Computed values

1. orthorhombic Bi2Se2Te in Immm: TASK calculated smallest direct gap 1.114 eV; vs measured: Bi2Se2Te (alloy, R-3m): band gap 0.25 eV (ARPES at 10-80 K)
2. orthorhombic MgS2Zn(001) in Pnma, 20.6 Å thick film: HSE06 calculated smallest direct gap 3.274 eV
3. rhombohedral INa2O6Sc(11-20) in R-3, 8.2 Å thick film: HISS calculated smallest direct gap 2.859 eV
4. monoclinic CdGe2O6Sn in C2/c: LDA calculated smallest direct gap 1.342 eV
5. RbKCl2 in Fm-3m: HSE06 calculated smallest direct gap 6.357 eV
6. BiAsSe in Pnma, (110) surface, 3.5 Å film: r2SCAN+D3(BJ)-ATM+SOC calculated smallest direct gap 0.349 eV
7. monoclinic S2Y(010) in C2/m, 6.4 Å thick film: HISS+SOC calculated smallest direct gap 3.074 eV
8. tetragonal STe3Zn4(100) in I-42m, 8.8 Å thick film: r2SCAN calculated smallest direct gap 1.140 eV
9. tetragonal Br4Cs2Mg in I4/mmm: r2SCAN+SOC calculated smallest direct gap 4.513 eV
10. stannite Cu2HgSiTe4 in I-42m, (100) surface, 6.1 Å film: HSE12 calculated smallest direct gap 1.477 eV
11. ZrTiO4 in I41md, (110) surface, 4.7 Å film: PBEsol calculated smallest direct gap 3.865 eV; vs measured: bulk ZrTiO4 (alloy, Pbcn): band gap 3.65 eV (diffuse reflectance at room temperature)
12. KLiS, (100) film, about 13 Å thick, with Cs for the outermost K: PBEsol calculated smallest direct gap 2.377 eV
13. rhombohedral MgPbSe2(11-20) in R3m, 6.0 Å thick film: sX-LDA calculated smallest direct gap 2.021 eV
14. trigonal KScSe2(11-20) in P-3m1, 13.7 Å thick film: WC calculated smallest direct gap 1.408 eV
15. trigonal IO6PbSc(11-20) in P312, 5.4 Å thick film: HSEsol calculated smallest direct gap 3.623 eV
16. rhombohedral Na2O6TeTi(11-20) in R-3, 8.1 Å thick film: HSE06 calculated smallest direct gap 3.623 eV
17. monoclinic GeMg2O8Sn2(100) in C2/m, 15.0 Å thick film: HSE06 calculated smallest direct gap 4.373 eV
18. Ga4NP3 in P3m1, (11-20) surface, 3.7 Å film: HSE06 calculated smallest direct gap 3.264 eV
19. In3Al2Sb5 in I-4m2, (100) surface, 4.5 Å film: HSE06 calculated smallest direct gap 1.574 eV
20. trigonal GaIO6Pb(11-20) in P312, 7.8 Å thick film: HSEsol calculated smallest direct gap 3.441 eV
21. rhombohedral Al4AsGaSb4(11-20) in R3m, 4.3 Å thick film: HSE06 calculated smallest direct gap 2.236 eV
22. tetragonal Bi2HfMgNi2(110) in I-42d, 4.4 Å thick film: PBEsol (remark: doubtful: the gap is so narrow that the bands may be crossed or inverted) calculated smallest direct gap 0.118 eV
23. Cd5S4Se in I-4, (100) surface, 18.6 Å film: r2SCAN calculated smallest direct gap 1.113 eV
24. orthorhombic RbSb(001) in P2_12_12_1, 19.1 Å thick film: sX-LDA calculated smallest direct gap 0.859 eV; vs measured: bulk RbSb (P212121): band gap 0.88 eV
25. GaSe2 in P-1, sheet, 1 layer: TPSS calculated smallest direct gap 0.805 eV
26. BSi2As in I-42d, (110) surface, 3.6 Å film: HSE06 calculated smallest direct gap 1.080 eV
27. B4P2AsSb in Cm, (010) surface, 8.4 Å film: r2SCAN calculated smallest direct gap 0.759 eV
28. trigonal CdCl6InRb(11-20) in P312, 10.0 Å thick film: HISS calculated smallest direct gap 5.273 eV
29. trigonal F6Li2Zr in P-31m: HSE06 calculated smallest direct gap 9.231 eV
30. KGeF2Cl in P21/m, (010) surface, 11.7 Å film: HSE06 calculated smallest direct gap 4.801 eV
31. monoclinic AsCdGeP(010) in Cc, 12.4 Å thick film: HSEsol calculated smallest direct gap 1.639 eV
32. Cs2GeBr6 in Fm-3m, (110) surface, 11.3 Å film: HSE03 calculated smallest direct gap 2.026 eV